r²SCAN run on Cd4Se3S (Pmn21) finished: bulk elastic modulus = 53 GPa
r²SCAN run on Na4GeO4 (P-1) finished: bulk elastic modulus = 60 GPa
r²SCAN run on La2Ru (Pnma) finished: bulk elastic modulus = 47 GPa
r²SCAN run on Ta4Cr3Os (Pmmm), spin-restricted finished: bulk elastic modulus = 254 GPa
r²SCAN run on Ca3Al2O6 (I4/mmm) finished: bulk elastic modulus = 150 GPa
r²SCAN run on Sc6Ni2Si (Immm) finished: bulk elastic modulus = 82 GPa
r²SCAN run on YAgTe2 (P-42_1m) finished: bulk elastic modulus = 45 GPa
r²SCAN+rVV10 run on CaGeTe2 (R-3m) finished: bulk elastic modulus = 47 GPa
r²SCAN run on VCoB3 (Cmcm) finished: bulk elastic modulus = 307 GPa
r²SCAN+U run on CsNa2FeO3 (Cmcm) finished: bulk elastic modulus = 55 GPa
r²SCAN+U+rVV10 run on CrOF (Pmn2_1) finished: bulk elastic modulus = 177 GPa
r²SCAN run on double perovskite La2ZnPtO6 finished: bulk elastic modulus = 165 GPa
r²SCAN run on Zr2TiN2 (C2/m) finished: bulk elastic modulus = 203 GPa
r²SCAN run on Hf2TiN3 (P6_3/mmc) finished: bulk elastic modulus = 268 GPa
r²SCAN run on FeTa2S6 (P-31m) finished: bulk elastic modulus = 73 GPa
r²SCAN+rVV10 run on Gd(C6H4O3N)(SO4)·2H2O (P-1) finished: bulk elastic modulus = 24 GPa
GGA-PBEsol run on Ti3ZnC2 (P63/mmc) finished: bulk elastic modulus = 156 GPa
r²SCAN run on Ca5Y3Mn3Ti5O24 (P1) finished: bulk elastic modulus = 172 GPa
r²SCAN+U run on CaCrO(PO4) (C2/c) finished: bulk elastic modulus = 128 GPa
r²SCAN run on Li3V5O8 (R-3m) finished: bulk elastic modulus = 156 GPa
r²SCAN run on Zr3NbC4 (R-3m) finished: bulk elastic modulus = 250 GPa
r²SCAN run on antifluorite K2O (Fm-3m) finished: bulk elastic modulus = 32 GPa
r²SCAN run on CrNi4 (I4/m) finished: bulk elastic modulus = 200 GPa
r²SCAN run on Hf2Zr2O (P-3m1) finished: bulk elastic modulus = 133 GPa
r²SCAN run on orthorhombic Mo2C finished: bulk elastic modulus = 308 GPa [experiment: bulk modulus 307 GPa (by high-pressure x-ray diffraction)]
r²SCAN+U run on Cu4Mo5O17 (P-1) finished: bulk elastic modulus = 78 GPa
r²SCAN run on ordered Ta0.5Nb0.5O2 (C2/m) finished: bulk elastic modulus = 188 GPa
r²SCAN run on ZrCuAl (Imma) finished: bulk elastic modulus = 127 GPa
r²SCAN run on MnCu4Sn (F-43m) finished: bulk elastic modulus = 126 GPa
r²SCAN run on TlPaO3 (Pm-3m) finished: bulk elastic modulus = 147 GPa
r²SCAN run on NiFeO(PO4) (Pnma) finished: bulk elastic modulus = 152 GPa
GGA-PBEsol run on NdFeSi (P4/nmm) finished: bulk elastic modulus = 82 GPa